Simulation summary

With PBE+D3(BJ), we obtain for Se₁₀Ti₄Zr in P3̄m1 a density of 5.604 g/cm³, a mean distance to the nearest neighbour of 2.572 Å, a lattice constant a of 3.534 Å, a lattice constant c of 29.38 Å and a mean distance from the Ti site to its 6 nearest neighbours of 2.552 Å.
With GFN1-xTB (tight binding), we obtain for B5P3As2 in R3m (remark: without LO-TO splitting) a highest zone-center phonon of 765 cm-1.
Calculations on MoSTe in R3m (+2% uniaxial strain along [1-100], other dimensions held) with PET-OMat-S+D3(BJ) (machine-learned potential) (remark: without LO-TO splitting) yield a highest zone-center phonon of 419 cm-1.
Calculations on CaO₅Ti₂ in Pmmn with GGA-PBE (remark: doubtful) yield a hole mass (harmonic mean over directions) of 1.960 m_e.
With GGA-PBEsol, we obtain for ilmenite CoMnO₃ (-1.6% equibiaxial strain in (0001)) (remark: not the ground state) a volume of 9 Å³/atom.
With GGA-PBEsol, we obtain for corundum-type indium(III) sulfide (under biaxial strain of +3% in the (112̄0) plane, other dimensions fixed) (remark: doubtful) an energy relative to the unstrained cell of 18.34 meV/atom.
Calculations on beryllium (Be) in P6₃/mmc (external pressure of 12 GPa) with r2SCAN+rVV10 yield a volume of 7 Å³/atom. When Be (P63/mmc) at ambient pressure is measured, the volume is 8.11 Å³/atom (diffraction).
With MACE-MPA-0 (machine-learned potential), we obtain for an ultrathin sheet of tantalum nickel selenide (Ta₂NiSe₅) (+3% equibiaxial in-plane strain) an energy relative to the unstrained cell of 15.00 meV/atom and a mean in-plane stress, positive in tension of 2.256 N/m.
Calculations on cubic SrZrO3 in Pm-3m with r²SCAN yield a volume of 14 Å³/atom. As measured, SrZrO3 (Pnma) has a volume of 13.79 Å³/atom (diffraction).
Calculations on AlGaP₂ in P3m1 with GFN1-xTB (tight binding) yield a bulk modulus of 68 GPa.
With PBE+U, we obtain for FeO₄Y₂ in Pbca a largest spin moment on one atom of 3.710 μB.
With r2SCAN+D3(BJ)-ATM, we obtain for C₂K₂Pd in P3̄m1 a shear modulus (Hill average) of 16.58 GPa, a Young's modulus (Hill average) of 43.59 GPa, an elastic constant C11 of 41.43 GPa, an elastic constant C12 of 20.29 GPa and an elastic constant C13 of 11.84 GPa.
With HSEsol, we obtain for double perovskite BYNO a calculated band gap of 4.3 eV. As measured, it has a band gap of 3.8 eV (powder, diffuse reflectance).
Calculations on Ru4GeSi3 in R3 with GW (G₀W₀@PBE) (remark: doubtful: the step to a band edge, which was taken from another method's bands, may not hold here) yield a calculated smallest direct gap of 0.373 eV.
Calculations on CdHgI₆K₂ in P4/mmm (external pressure of 4.5 GPa) with LDA yield a density of states within about 0.2 eV of the Fermi level of 0.145 states/eV per atom.
Calculations on AgH₈InRb₄ in Cmmm with PET-OMAD-S (machine-learned potential) (remark: without LO-TO splitting) yield a highest zone-center phonon of 1622 cm-1.
Calculations on O₆Pb₂RuTa in Fm3̄m with r²SCAN (remark: doubtful: it includes the strain energy of another functional's geometry) yield a formation energy of -1.9 eV/atom.
With rigid-ion Morse (force field), we obtain for BaO₆SnSrZr in Pmmm a bulk modulus of 166 GPa.
With PET-OMAD-S (machine-learned potential), we obtain for Br₃Mg₂PSn in P4/mmm a formation energy of -0.9 eV/atom.
With GGA-PBE, we obtain for BeCd3Se2Te2 in P3m1 (remark: doubtful: the cell is unstable against strain in DFT) an elastic constant C11 of 40.81 GPa, an elastic constant C12 of 46.23 GPa, an elastic constant C13 of 29.54 GPa, an elastic constant C33 of 89.13 GPa and an elastic constant C44 of 12.48 GPa.
With HSEsol, we obtain for HfO₈Ti₂V in Cmm2 (+1% equibiaxial strain in (100)) a magnetic moment of 0.1 μB/atom.
Calculations on a sheet of PtSTe with r²SCAN yield a calculated band gap of 0.5 eV.
With PET-MAD-S 1.6 (machine-learned potential), we obtain for AsGaInP in P4̄m2 a formation energy of -0.4 eV/atom.
With MACE-MPA-0 (machine-learned potential), we obtain for HfN₂Zr in P4/mmm a shear modulus (Hill average) of 124.4 GPa, a Young's modulus (Hill average) of 322.9 GPa, an elastic constant C11 of 419.0 GPa, an elastic constant C12 of 224.9 GPa, an elastic constant C13 of 151.0 GPa and an elastic constant C33 of 507.7 GPa.
With r²SCAN, we obtain for Co4HfZrSi4 in Cmmm (+3% uniaxial strain along [010]) a density of states within about 0.2 eV of the Fermi level of 0.443 states/eV per atom.
With GGA-PBEsol, we obtain for zirconium thallium carbide (Zr₂TlC) in P6₃/mmc a density of states within about 0.2 eV of the Fermi level of 0.289 states/eV per atom.
With GGA-PBE, we obtain for InScNP in P3m1 (+1.5% biaxial strain in the (0001) plane) (remark: without LO-TO splitting) a highest zone-center phonon of 459 cm-1.
Calculations on AgAl₃La in I4mm (cell parameters taken from LaCuAl₃) with GGA-PBE yield a mean distance to the nearest neighbour of 2.647 Å and a mean distance from the Ag site to its 5 nearest neighbours of 2.527 Å.
With GFN1-xTB (tight binding), we obtain for NbW₇ in C2/m a volume of 17 Å³/atom.
With GGA-PBEsol, we obtain for cadmium(II) fluoride (CdF₂) in P3₁21 a density of 6.388 g/cm³, a mean distance to the nearest neighbour of 2.203 Å, a lattice constant a of 5.268 Å, a lattice constant c of 4.881 Å and a mean distance from the Cd site to its 4 nearest neighbours of 2.215 Å. As measured, CdF2 (Fm-3m) has a density of 6.33 g/cm³ (298 K).
Calculations on C₂In₂NaTl in P6̄m2 with r²SCAN yield a volume of 20 Å³/atom.
Calculations on 4H-SiC in P63mc (started as P63mc (form 1)) with GGA-PBE yield an energy relative to the R3m structure of 0.01 meV/atom.